Calculated properties

CdAg2GeS4 (#121) by LDA -> theoretical E_g^dir 0.394 eV [lab value: CdAg2GeS4 (Pna21): band gap = 2.32 eV (UV/vis/NIR diffuse reflectance)]
CdAgAsS4 (#82) by AM05 -> ΔH_f -0.15 eV per atom
Au3In2As5 (#160) by r2SCAN -> theoretical E_gap 0.00 eV
Al2GaN3 (#44), (001) plane strained biaxially by +2% by PET-MAD-S 1.6+D3(BJ) (machine-learned potential) -> V/N 10.8 Å^3/atom
SrBa5Te2Se4 (#12) by r2SCAN -> lowest zone-center optical phonon frequency (negative if imaginary) 50.16 cm^-1
IrLiRb2O6 (#225) by SevenNet-0 (machine-learned potential) -> Voigt–Reuss–Hill shear modulus 13.54 GPa, polycrystalline Young's modulus (Hill) 37.53 GPa, stiffness matrix element C11 57.50 GPa, stiffness matrix element C12 53.13 GPa, stiffness matrix element C44 35.36 GPa, Poisson's ratio (Hill) 0.385
PtBa2O4 (#65) by SG4 -> directional harmonic mean hole mass ⟨1/m_h*⟩⁻¹ 1.095 m_0
Al3GaInSb5 (#44) by PBEsol -> bulk modulus B 51 GPa
Nb3Mo3AgAl (R3) by PBEsol (remark: without LO-TO splitting) -> highest phonon wavenumber at q = 0 (without LO–TO splitting) 315 cm^-1
ZnGa2Te4 (P-42m) by HSE06 (remark: without LO-TO splitting) -> highest phonon wavenumber at q = 0 (without LO–TO splitting) 232 cm^-1
SnAu2BaS4 (#23) by PET-OMat-S (machine-learned potential) -> Voigt–Reuss–Hill shear modulus 8.77 GPa, polycrystalline Young's modulus (Hill) 23.59 GPa, Poisson's ratio (Hill) 0.344, v_L (polycrystal) 2.515 km/s, S-wave velocity of the polycrystalline material 1.226 km/s, Θ_D (elastic) 135.6 K
H6O2ICl (#160) by LDA (remark: doubtful: it relaxed to a cell whose proportions differ from the given one's by over 8%; without LO-TO splitting) -> highest phonon wavenumber at q = 0 (without LO–TO splitting) 2858 cm^-1